Calculated properties

[PET-OMat-S (machine-learned potential)] Cd7STe6 (I-4m2): formation energy = -0.5 eV per atom
[HSE06] trigonal Ga₅InAsSb₅ (P3m1, no. 156), -1.2% uniaxial strain along [0001]: calculated smallest direct gap = 0.600 eV
[EAM (force field)] Ag5Al4 (I4/mmm): volume = 17 Å³ per atom
[r²SCAN] trigonal CoRu₇W₂ (P3m1, no. 156): calculated band gap = 0.0 eV
[r²SCAN] rhombohedral CoLa₂MgO₆ (R3̄, no. 148): volume = 11 Å³ per atom
[SCAN] hexagonal Co₂Ge: density of states within about 0.2 eV of the Fermi level = 0.861 states/eV per atom
[SOGGA11] orthorhombic Rb₄F₃Br (Pmmm, no. 47): mean electron effective mass = 0.57 electron masses
[SevenNet-0 (machine-learned potential)] cubic VS (Fm3̄m, no. 225) (remark: not the ground state): volume = 15 Å³ per atom [experimental value: VS (P63/mmc): volume 14.21 Å³/atom (diffraction)]
[SevenNet-l3i5 (machine-learned potential)] antiperovskite Mn₄N: longitudinal speed of sound in a polycrystal = 6.299 km/s, transverse speed of sound in a polycrystal = 3.440 km/s, elastic Debye temperature = 521.7 K
[PBEsol+SOC] orthorhombic AuCoFeV (Pmmm, no. 47) (remark: doubtful): density of states within about 0.2 eV of the Fermi level = 0.795 states/eV per atom, largest spin moment on one atom = 1.764 μB, largest orbital moment on one atom, in size = 0.031 μB
[PBEsol] cubic Ga₂Np (Fd3̄m, no. 227): net magnetic moment = 1.4 μB per atom
[r²SCAN] cubic Sb₄SiSe₈ (F4̄3m, no. 216): volume = 29 Å³ per atom
[r²SCAN] HfZrMo4O16 (C2/m), +3% uniaxial strain along [100] (remark: doubtful): hole mass (harmonic mean over directions) = 3.022 m_e
[GFN1-xTB (tight binding)] In2Ga3Al2P7 (R3m), +1.5% uniaxial strain along [1-100]: energy relative to the unstrained cell = 1.466 meV/atom, uniaxial stress, positive in tension = 1.373 GPa
[rMGGAC] TaMoCo4 (P-3m1): density of states within about 0.4 eV of the Fermi level = 1.059 states/eV per atom, spin polarisation near the Fermi level = -25.65 %, largest spin moment on one atom = 1.919 μB
[SOGGA] orthorhombic Cu₂GeTe₃ (Immm, no. 71): formation energy = 0.0 eV per atom [experimental value: Cu2GeTe3 (phase not stated): formation enthalpy -92 kJ/mol (298 K, EMF)]
[MACE-MPA-0+D3(BJ) (machine-learned potential)] rhombohedral ZrLa₂CaO₆ (R3, no. 146): formation energy = -3.6 eV per atom
[r²SCAN] GeIrF6 (P-3) (remark: doubtful: the cells may differ in a second way, such as a distortion that only some of them made, so their differences needn't come from the stated change): energy relative to the R-3 order = -63.88 meV/atom
[LDA] monoclinic LiH₃O₂ (C2/m, no. 12): volume = 7 Å³ per atom [experimental value: volume 7.59 Å³/atom (diffraction)]
[MACE-MPA-0 (machine-learned potential)] hexagonal Bi₂Al₂Ca (P6₃/mmc, no. 194): formation energy = -0.2 eV per atom
[PBEsol+SOC] Hf5In4Al (P4/mmm): volume = 20 Å³ per atom
[vdW-DF-cx] Ca2Ir3Pb (R-3m): calculated band gap = 0.0 eV
[r²SCAN+SOC] rhombohedral PbCd₄Te₅ (R3̄m, no. 166) (remark: doubtful: it includes the strain energy of another functional's geometry): formation energy = -0.4 eV per atom
[r²SCAN] monoclinic Au₂AgK₂FrAs₂ (C2/m, no. 12): formation energy = -0.6 eV per atom